DFT results

LDA run on BaSrCuGe, (11-20) film, about 9 Å thick (on the ordered crystal's own axes) finished: average DOS within approximately ±0.2 eV of the Fermi level = 0.760 states/eV per atom
PBEsol run on LiSr2AgO4 in P4/mmm, neutral O interstitial, 32-atom cell, from the pure elements finished: defect formation enthalpy ΔHf = 0.70 eV
optB88-vdW run on tetragonal LaO4V in I4_1/amd, no. 141 finished: calculated largest energy gap near the Fermi level = 3.042 eV, calculated energy separation between the highest filled and lowest empty states = 3.042 eV [experimental value: LaO4V (monoclinic monazite, P21/c): band gap 3.5 eV (powder)]
vdW-DF-cx run on La2Pt6Zn in P-3m1, no. 164 (remark: doubtful: it includes the strain energy of another functional's geometry) finished: formation energy = -0.86 eV atom⁻¹
vdW-DF3-opt2 run on Ba2CaSr in F-43m, no. 216, cadmium atom occupying a calcium lattice site, 1 out of 8 (remark: doubtful: it includes the strain energy of another functional's geometry) finished: substitution energy = -0.28 eV
r2SCAN run on Ca3ZnAl3Sn2 in P-62m, (10-10) surface, 6.3 Å film finished: E_vac − EF = 3.47 eV
r2SCAN run on YRh4Ga2Al in R-3m, neutral Al-on-Rh antisite (14-fold site), 32-atom cell finished: average DOS within approximately ±0.4 eV of the Fermi level = 0.393 states/eV per atom
LDA run on C2CsI3N2 in Pmmn, no. 59, phosphorus atom occupying a nitrogen lattice site, 1 out of 8 (remark: doubtful: it includes the strain energy of another functional's geometry) finished: substitution energy = 1.93 eV
r2SCAN run on FrZnAs in P-6m2, (11-20) surface, 10.6 Å film finished: calculated minimum direct band gap = 1.252 eV
r2SCAN run on Co2Ni5PdPt in Cm, no. 8 finished: magnetization M = 0.93 μB/atom
r2SCAN+D4 run on Bi2Sb2S3Te3 in P2/m, sheet, 3 layers finished: ionization potential = 5.16 eV
r2SCAN run on Ba3Ge2Zn4 in C2/m, no. 12 finished: average DOS within approximately ±0.4 eV of the Fermi level = 0.536 states/eV per atom